* CCrNW (P3m1), (11-20) face, 4.2 Å thick: HSE06 calculated E_gap 0.00 eV
* In5Ti2 (P4/mbm), (100) face, 9.9 Å thick: PBEsol calculated E_gap 0.00 eV; vs experimental value: bulk In5Ti2 (P4/mbm): band gap 0 eV (metallic, no gap)
* Mo3S6Se4W2 (Cm): rVV10 calculated E_gap 0.85 eV
* Ir4In3Sn3 (P2/m): HISS calculated E_gap 0.00 eV
* AsCsF4 (C2): B1WC calculated E_gap 6.16 eV
* CuHfInPd (F-43m), (110) face, 9.1 Å thick: HSE06 calculated E_gap 0.00 eV
* HfS2 (Fd-3m), (001) face, 7.7 Å thick: HSE06 calculated E_gap 1.64 eV; vs experimental value: bulk HfS2 (P-3m1): band gap 1.96 eV (indirect)
* BiCuYb (P6_3mc): HSE06 calculated E_gap 0.00 eV
* Ti2Rh6B (Fm-3m): r²SCAN calculated E_gap 0.00 eV
* Sr2Sn2Bi (Cmmm): r2SCAN+SOC calculated E_gap 0.00 eV
* CrV5W2 (I4/mmm): r²SCAN calculated E_gap 0.00 eV
* Lu2MoN6W (R3): HSE06 calculated E_gap 2.39 eV
* LaRbSe2 (R-3m), (11-20) face, 8.8 Å thick: r2SCAN+D3(BJ) calculated E_gap 2.60 eV
* BaPtGa (P213): r²SCAN calculated E_gap 0.00 eV
* In2Sn5 (Immm), (100) face, 8.4 Å thick: WC calculated E_gap 0.00 eV
* CrGa5Ti6 (Immm), (001) face, 18.0 Å thick: HSE06 calculated E_gap 0.00 eV
* O4SnSr2 (Cmce): HSE06 calculated E_gap 4.61 eV; vs experimental value: optical gap 4.6 eV (roughly, at an unstated temperature, by optical absorption)
* Ga8IrLa4Mg2Rh5 (Fmm2): r²SCAN calculated E_gap 0.00 eV
* Cu4In4SSe7 (Imm2): WC calculated E_gap 0.00 eV
* Hf2RuTa (P4/mmm), (110) face, 4.5 Å thick: HSE06 calculated E_gap 0.00 eV
* BiSbSe3 (Pmn2_1), ultrathin sheet, 3-layer: HSEsol calculated E_gap 1.23 eV
* Cu3Sr (R-3m): r²SCAN calculated E_gap 0.00 eV
* AlCr2V3 (P4/mmm): HSE06 calculated E_gap 0.00 eV
* CaGePRh2 (I4mm), (100) face, 6.0 Å thick: HSE06 calculated E_gap 0.00 eV